Simulation summary

compound  space group  case  functional  result  measured
Ga$_{2}$NAs  P3m1, no. 156  (0001) in-plane biaxial strain of +1%  r²SCAN  ρ$_{ph}$(300 K) in the ab plane 44.76 micro-ohm cm; ρ$_{ph}$(300 K) along c 74.87 micro-ohm cm; EPC constant λ 0.245; electronic mean free path at T = 300 K 13.45 nm  -
Cd$_{3}$PbS$_{3}$Te  P3m1, no. 156  -  optB88-vdW  calculated band gap E$_{g}$ 0.35 eV  -
FeB-type HfSi  Pnma, no. 62  -  r2SCAN-L  V/N 16.9 Å³ per atom  volume 16.97 Å³/atom (diffraction)
GaAl$_{3}$Sb$_{2}$As$_{2}$  Pmm2, no. 25  -  PET-MAD-S 1.6 (machine-learned potential)  bulk elastic modulus 58 GPa  -